Computed values

At the hybrid DFT (HSE06) level, skippenite (Bi2Se2Te) shows a calculated smallest direct band-gap energy Eg,dir of 1.20 eV. Experiment gives Bi2Se2Te (alloy, R-3m) a band gap of 0.25 eV (ARPES at 10-80 K).